| Compound | Symmetry | Case | Theory | Remark | Result | experiment |
|---|---|---|---|---|---|---|
| L12 Pd3Ti | - | - | DFT (PBE) | doubtful | density of states within about 0.2 eV of the Fermi energy 0.322 states/eV per atom | - |
| tetrataenite (NiFe) | - | - | DFT (LDA) | - | density of states within about 0.2 eV of the Fermi energy 0.680 states/eV per atom; mean Fermi velocity ⟨vF⟩ 4.145 10⁵ m/s; spin polarization ratio near the Fermi energy -22.68 %; maximum site-projected spin moment 2.425 μB | Fe0.5Ni0.5 (alloy, Fm-3m): ordered moment 2.6 μB (for Fe, neutron diffraction and magnetometry) |
| Mo3ZrN4 | No. 164 | 12 GPa | DFT (r2SCAN) | - | density of states within about 0.2 eV of the Fermi energy 0.352 states/eV per atom | - |
| GaInSbCl | No. 156 | - | DFT (r2SCAN) | - | density of states within about 0.2 eV of the Fermi energy 0.257 states/eV per atom | - |
| Sn2S2SeTe | P3m1 | -1% biaxial strain in the (0001) plane | PBE+D3(BJ) | - | density of states within about 0.2 eV of the Fermi energy 0.244 states/eV per atom; total energy per atom referenced to zero strain 1.838 meV/atom; average in-plane stress (tensile positive) -1.120 GPa | - |
| Co2FeSi6 | No. 164 | +2% axial strain along [0001] at fixed cross-section | DFT (PBE) | - | density of states within about 0.2 eV of the Fermi energy 0.536 states/eV per atom | - |
| ordered AuCl0.5Br0.5 | No. 38 | - | DFT (PBEsol) | - | density of states within about 0.2 eV of the Fermi energy 0.201 states/eV per atom; mean Fermi velocity ⟨vF⟩ 3.680 10⁵ m/s | - |
| AlAgAu | No. 160 | with the lattice vectors of AuAgIn | DFT (PBEsol) | - | density of states within about 0.2 eV of the Fermi energy 0.315 states/eV per atom | - |
| VTiO4 | - | two-dimensional crystal, ΔL/L0 = +1.5% along the in-plane direction orthogonal to a shortest lattice vector, other dimensions clamped | DFT (PBE) | - | density of states within about 0.2 eV of the Fermi energy 0.551 states/eV per atom; spin polarization ratio near the Fermi energy 100 %; maximum site-projected spin moment 0.981 μB; total energy per atom referenced to zero strain 2.055 meV/atom; uniaxial stress (tension positive) 1.978 N/m | - |
| Ni6CoPd | No. 166 | 10 GPa | DFT (PBEsol) | - | density of states within about 0.2 eV of the Fermi energy 1.507 states/eV per atom; spin polarization ratio near the Fermi energy -61.90 %; maximum site-projected spin moment 1.843 μB | - |
| ThSb2 | P4/nmm | +0.75% biaxial strain in the (110) plane | DFT (LDA) | - | density of states within about 0.2 eV of the Fermi energy 0.393 states/eV per atom | - |
| Cd2SnSe2Te | No. 156 | 6 GPa | DFT (LDA) | - | density of states within about 0.2 eV of the Fermi energy 0.140 states/eV per atom | - |
| Bi2Cd2AuAg | No. 160 | biaxial ε∥ = +1%, (0001) plane | DFT (PBE) | - | density of states within about 0.2 eV of the Fermi energy 0.367 states/eV per atom; total energy per atom referenced to zero strain 0.814 meV/atom; average in-plane stress (tensile positive) 0.604 GPa | - |
| AuGaSSe | R3m | - | optB88-vdW | - | density of states within about 0.2 eV of the Fermi energy 0.192 states/eV per atom; mean Fermi velocity ⟨vF⟩ 3.415 10⁵ m/s | - |
| ZrC | No. 225 | with the lattice vectors of TaC | r²SCAN+rVV10 | - | density of states within about 0.2 eV of the Fermi energy 0.122 states/eV per atom; Voigt–Reuss–Hill shear modulus 238.6 GPa; polycrystalline Young's modulus (Hill) 601.5 GPa; stiffness matrix element C11 882.0 GPa; stiffness matrix element C12 186.8 GPa; stiffness matrix element C44 184.7 GPa | unstrained ZrC (B1, Fm-3m): Young's modulus 400 GPa; unstrained ZrC (Fm-3m): shear modulus 162 GPa, C11 470 GPa (roughly, at room temperature, from phonon dispersion curves), C12 100 GPa (roughly, at room temperature, from phonon dispersion curves), C44 160 GPa (roughly, at room temperature, from phonon dispersion curves) |
| TaVSe4 | No. 187 | biaxial ε∥ = -2%, (0001) plane | DFT (PBE) | - | density of states within about 0.2 eV of the Fermi energy 0.560 states/eV per atom; spin polarization ratio near the Fermi energy -9.55 %; maximum site-projected spin moment 1.214 μB | - |
| YS | Fm-3m | on the lattice of YSe | rSCAN | - | density of states within about 0.2 eV of the Fermi energy 0.521 states/eV per atom; mean Fermi velocity ⟨vF⟩ 7.807 10⁵ m/s | - |
| CdSiN2 | No. 187 | - | DFT (LDA) | - | density of states within about 0.2 eV of the Fermi energy 0.373 states/eV per atom; mean Fermi velocity ⟨vF⟩ 4.323 10⁵ m/s | - |
| Y4Te3 | R-3m | - | optB88-vdW | - | density of states within about 0.2 eV of the Fermi energy 0.663 states/eV per atom | - |
| ThSn | Pm-3m | - | r²SCAN+D3(BJ)-ATM | - | density of states within about 0.2 eV of the Fermi energy 1.602 states/eV per atom; mean Fermi velocity ⟨vF⟩ 3.699 10⁵ m/s | - |
| BiFeSrPbO6 | No. 216 | - | WC | not the ground state; doubtful | density of states within about 0.2 eV of the Fermi energy 0.208 states/eV per atom; spin polarization ratio near the Fermi energy -81.39 % | - |
| SmLaRh2Pt2 | Imm2 | - | DFT (PBEsol) | - | density of states within about 0.2 eV of the Fermi energy 2.082 states/eV per atom; spin polarization ratio near the Fermi energy 75.09 %; maximum site-projected spin moment 5.398 μB | - |
| Fe | No. 225 | - | DFT (PBEsol) | doubtful | density of states within about 0.2 eV of the Fermi energy 1.629 states/eV per atom; mean Fermi velocity ⟨vF⟩ 3.750 10⁵ m/s | - |
| Ti3Co3Ge2Si | P-6 | +2% biaxial strain in the (0001) plane, other dimensions held | DFT (PBEsol) | - | density of states within about 0.2 eV of the Fermi energy 0.867 states/eV per atom; total energy per atom referenced to zero strain 12.96 meV/atom; average in-plane stress (tensile positive) 7.673 GPa | - |